Calculated properties

Q: What does AM05 give for Ba2BiTaO6 (R-3)?
A: The V/N is 15.6 Å3/atom.

Q: What does DFT-PBEsol give for BeAg2GeSe4 (No. 5)?
A: The V/N is 22.4 Å3/atom.

Q: What does PET-MAD-S 1.6 (machine-learned potential) give for In3BP4 (No. 160)?
A: The V/N is 22.2 Å3/atom.

Task: estimate the DFT-PBEsol result for CrCo3 (No. 139) (-0.5% biaxial strain parallel to (001)) (remark: doubtful).
Answer: V/N 10.2 Å3/atom

Q: What does PET-OMAD-S+D3(BJ) (machine-learned potential) give for Hf3PtSe8 (No. 2) (atomic ordering with P-1 symmetry)?
A: The V/N is 21.6 Å3/atom.

Task: estimate the PET-OMat-S (machine-learned potential) result for Cd3ZnSe2Te2 (R3m).
Answer: V/N 31.4 Å3/atom

Task: estimate the DFT-PBEsol result for TiSnSe (No. 129).
Answer: V/N 19.7 Å3/atom

Q: What does DFT-r2SCAN give for AgZrNO (P4/mmm) (at 10 GPa)?
A: The V/N is 11.8 Å3/atom.

Task: estimate the DFT-HSE06 result for CuMoFe2Pt4 (No. 123) (+1.5% biaxial strain parallel to (001)).
Answer: V/N 14.5 Å3/atom

Q: What does DFT-PBEsol give for Nb3B2 (No. 127) (+1.2% biaxial strain parallel to (001))?
A: The V/N is 12.6 Å3/atom.

Task: estimate the DFT-r2SCAN result for Ba2Au3In4Ga (No. 115).
Answer: V/N 26.4 Å3/atom

Task: estimate the DFT-HSE06 result for Cs2KYBr6 (No. 123) (P4/mmm chemical order, 67% hetero-pairs).
Answer: V/N 41.8 Å3/atom

Task: estimate the PET-OMAD-S+D3(BJ) (machine-learned potential) result for Nb3TeI7 (No. 156) (uniaxially strained by -1.6% along [11-20]).
Answer: V/N 28.4 Å3/atom

Task: estimate the DFT-r2SCAN result for orthorhombic cesium lead tribromide (No. 62) (uniaxially strained by +1% along [001]).
Answer: V/N 38.6 Å3/atom
In experiments on unstrained CsPbBr3 (Pnma), the volume is 39.66 Å³/atom (293 K, diffraction).

Q: What does DFT-r2SCAN give for stannite Cu2ZnSiTe4 (I-42m) (-3% uniaxial strain along [110])?
A: The V/N is 26.2 Å3/atom.

Task: estimate the DFT-PBEsol result for ordered HgS0.25Se0.5Te0.25 (No. 115).
Answer: V/N 29.4 Å3/atom

Task: estimate the DFT-PBEsol result for GaAlO3 (No. 62).
Answer: V/N 8.9 Å3/atom

Q: What does DFT-PBEsol give for ScS2 (C2/m)?
A: The V/N is 18.9 Å3/atom.

Task: estimate the DFT-r2SCAN result for Sr3Al3Si2SbO14 (P321) (+1.5% biaxial strain in the (0001) plane).
Answer: V/N 13.0 Å3/atom

Task: estimate the DFT-r2SCAN result for CoPtAuAgSn4 (No. 8).
Answer: V/N 20.5 Å3/atom

Q: What does DFT-PBEsol give for CuAu-ordered CuInS2 (P-4m2) (-0.5% uniaxial strain along [110])?
A: The V/N is 20.8 Å3/atom.
Experimentally, unstrained CuInS2 (I-42d) has a volume of 21.04 Å³/atom (diffraction).

Task: estimate the DFT-PBEsol result for ordered Ga0.2Al0.8As0.2Sb0.8 (No. 44) (at p = 1 GPa).
Answer: V/N 27.4 Å3/atom

Task: estimate the DFT-HSE06 result for vanadium digermanide (VGe2) (No. 180).
Answer: V/N 14.2 Å3/atom

Task: estimate the PET-OMat-S (machine-learned potential) result for MgPd3 (No. 194).
Answer: V/N 15.7 Å3/atom

Task: estimate the DFT-PBEsol result for Hf3IrAu2Al3 (No. 189) (at p = 8 GPa).
Answer: V/N 16.7 Å3/atom

Task: estimate the PET-OMAD-S (machine-learned potential) result for lithium orthoniobate (Li3NbO4) (No. 13).
Answer: V/N 9.2 Å3/atom
When Li3NbO4 (C2/m) is measured, the volume is 9.48 Å³/atom (300 K, diffraction).

Task: estimate the DFT-PBEsol result for ordered HfTe0.25Se0.75 (No. 9) (Cc chemical order, 50% hetero-pairs).
Answer: V/N 19.8 Å3/atom

Q: What does MACE-MPA-0 (machine-learned potential) give for Zn2SnMg2Se5 (No. 107)?
A: The V/N is 22.0 Å3/atom.

Task: estimate the PET-OMat-S (machine-learned potential) result for Cu3AsS3Se (No. 38).
Answer: V/N 19.4 Å3/atom

Task: estimate the PET-MAD-S 1.6 (machine-learned potential) result for TiWAlC (No. 187) (uniaxially strained by +1% along [1-100]).
Answer: V/N 13.5 Å3/atom

Task: estimate the AM05 result for La3SnN2 (No. 139) (at p = 2 GPa).
Answer: V/N 23.7 Å3/atom

Task: estimate the DFT-r2SCAN result for Ca3Ga4Si2 (No. 12) (uniaxially strained by -1% along [100]).
Answer: V/N 21.8 Å3/atom